Simulation summary

C20H12MnN2O4 [C2/c, No. 15]
functional: r2SCAN+rVV10
hole effective mass along [100]: 7.2 m0
hole effective mass along the b axis: 19 m0

BiSnSbO6 [P312, No. 149]
functional: DFT (r2SCAN)
mh (∥ ab): 0.79 m0
hole effective mass along c: 0.56 m0

K2CuP4O12 [Cc, No. 9]
functional: DFT (r2SCAN)
hole eff. mass (14° from [101]): 41 m0

Na7NbP4 [Pmn21, No. 31]
functional: DFT (r2SCAN)
hole effective mass along [100]: 0.69 m0
hole effective mass along the b axis: 2.4 m0
hole effective mass along c: 4.0 m0

C18H11IN2O [P-1, No. 2]
functional: r2SCAN+rVV10
hole eff. mass (6° from [01−1]): 2.5 m0
effective mass of holes at 12° to the a-axis: 8.9 m0
effective hole mass at 29 degrees from the direction perpendicular to the a–c plane: 14 m0

GaTe [R3m, No. 160]
functional: r2SCAN+rVV10
mh (∥ ab): 0.89 m0
hole effective mass along c: 0.12 m0
expt.: GaTe (C2/m): hole mass = 0.6 m_e (single crystal, density-of-states mass from a fit to Hall data)

Hg3In4Cl4 [Amm2]
functional: r2SCAN+rVV10
hole effective mass along the b axis: 0.27 m0
hole effective mass along c: 2.0 m0
hole effective mass along [100]: 3.0 m0

GeSi [P-3m1, No. 164]
functional: DFT (r2SCAN)
mh (∥ ab): 0.28 m0
hole effective mass along c: 0.53 m0

Ag2GeSeS2 [Cmc21, No. 36]
functional: DFT (r2SCAN)
hole effective mass along [100]: 0.74 m0
hole effective mass along c: 1.1 m0
hole effective mass along the b axis: 1.2 m0

Na3Pb2US6 [C2/m, No. 12]
functional: DFT (r2SCAN)
hole effective mass along [100]: 20 m0
hole effective mass along the b axis: 20 m0

In2ThBr6 [C2/c, No. 15]
functional: r2SCAN+rVV10
hole eff. mass (13° from [101]): 2.0 m0
hole effective mass along the b axis: 2.9 m0
hole eff. mass (15° from [10−1]): 4.3 m0

β-Nb3Cl8 [R-3m, No. 166]
functional: r2SCAN+rVV10
mh (∥ ab): 3.5 m0
hole effective mass along c: 5.3 m0

Ba2BiScS5 [Cmc21, No. 36]
functional: r2SCAN+rVV10
hole effective mass along c: 0.35 m0
hole effective mass along [100]: 0.87 m0
hole effective mass along the b axis: 20 m0

low-temperature orthorhombic La2NiO4
functional: r2SCAN+U
hole effective mass along [100]: 0.56 m0
hole effective mass along c: 0.97 m0

Rb2Li2HfSe4 [C2/m]
functional: r2SCAN+rVV10
hole effective mass along the b axis: 0.30 m0
effective mass of holes at 2° to the a-axis: 1.3 m0
hole effective mass at 2 degrees from the direction perpendicular to the ab plane: 40 m0

ReO2 [Pbcn]
functional: DFT (r2SCAN)
hole effective mass along the b axis: 0.71 m0
hole effective mass along c: 0.85 m0
hole effective mass along [100]: 12 m0